Calculated properties

crystal & space group & case & functional & remark & result & measured \\
\hline
atomic zinc overlayer on the iridium (111) surface & - & lateral cell area: 1.03 nm² & RPBE//rev-vdW-DF2 & not checked against measurements; lies above a mixture of thinner and denser layers in rev-vdW-DF2 & average adsorption energy per adsorbate at a coverage of 3.9 nm⁻² (negative if bound) -1.30 eV; average adsorption energy per adsorbate at a coverage of 5.8 nm⁻² (negative if bound) -1.36 eV; average adsorption energy per adsorbate at a coverage of 7.8 nm⁻² (negative if bound) -1.36 eV; average adsorption energy per adsorbate at a coverage of 9.7 nm⁻² (negative if bound) -1.39 eV; average adsorption energy per adsorbate at a coverage of 11.6 nm⁻² (negative if bound) -1.39 eV; average adsorption energy per adsorbate at a coverage of 13.6 nm⁻² (negative if bound) -1.42 eV & - \\
transition state of the gas-phase reaction MoO2Br2 + Si(OH)(OSiH3)3 → MoO(OSi(OSiH3)3)(OH)Br2 & - & singlet path; second reactant: a molecular model of a lone silanol; surface modeled: silica & ωB97X-D3(BJ) & - & imaginary-mode wavenumber (magnitude) 1393 cm^-1; overall charge on the first reactant's atoms by Hirshfeld (stockholder) partitioning 0.12 e & - \\
vacuum-separated Hf$_{0.5}$Zr$_{0.5}$O$_{2}$ (001) slab containing 6 cation planes and constructed from the non-centrosymmetric orthorhombic structure (space group Pca2_1) & - & polar axis: c, cation order: alternating Hf/Zr planes, cell: 1×2 (53 Å²), positive face: 1 F⁻ added per cell, negative face: 1 O replaced with F per cell & r2SCAN+rVV10 & not checked against measurements; includes the effect of the field from its faces' net charge; rough, as the bare film leaves this phase & per-pair energy of placing charges on the bare film's surfaces by reaction with HF and elimination of H$_{2}$O (negative means energetically favourable) -1.325 eV & - \\
amorphous Al2O3 with 7.2 OH per nm² & - & reaction [C6H5S]* + Mo(CO)6 → [C6H5S]Mo(CO)5* + CO at a full inhibitor layer of benzenethiol (bound by PhSH + OH* → C6H5S* + H2O; 2.7 per nm²), less one molecule per cell,, 1.11 nm² cell & rev-vdW-DF2//r2SCAN+rVV10 & not checked against measurements; one patch of a glass that a learned potential made; the slab has a lower form & E$_{TS}$ − E(separated reactants) 0.48 eV; E$_{a}$ from the adsorbed state 1.05 eV; final-state energy with products adsorbed, relative to reactants at infinite separation -0.12 eV; E(separated products) − E(separated reactants) 0.03 eV & - \\
polar dissociation of an isolated SiF$_{3}$I molecule to SiF$_{3}$⁺ and I⁻ by electron impact & - & - & B2GP-PLYP-D3(BJ)//ωB97X-D3(BJ) & not checked against measurements & thermochemical onset at 0 K 9.53 eV & - \\
one Ti atom filling a monovacancy 1.2 Å beneath the Cu(110) surface & - & - & rev-vdW-DF2 & - & vertical position of Ti above the clean surface's outermost atoms -1.06 Å; Ti off-centering distance 0.10 Å; closest titanium–copper contact distance 2.55 Å; AIM atomic charge q_Ti 1.21 e; maximal displacement magnitude among host atoms 0.12 Å & - \\
gaseous Zr(NH2)(NMe2)⁺ & - & doublet, cation of: amido(dimethylamido)zirconium & ωB97X-D3(BJ) & - & Hirshfeld partial charge on zirconium 0.92 e; amido ligand charge (Hirshfeld) -0.05 e; Hirshfeld charge on the NMe2 ligand 0.13 e; spin population (Hirshfeld) of the zirconium atom 0.95; Hirshfeld spin on NH2 0.02; Hirshfeld spin on the dimethylamide ligand 0.03 & - \\
CrB-type HfAl & Cmcm & - & RPBE//rev-vdW-DF2 & - & formation enthalpy -0.4 eV atom⁻¹ & formation enthalpy = -79.79 kJ/mol (direct synthesis calorimetry) \\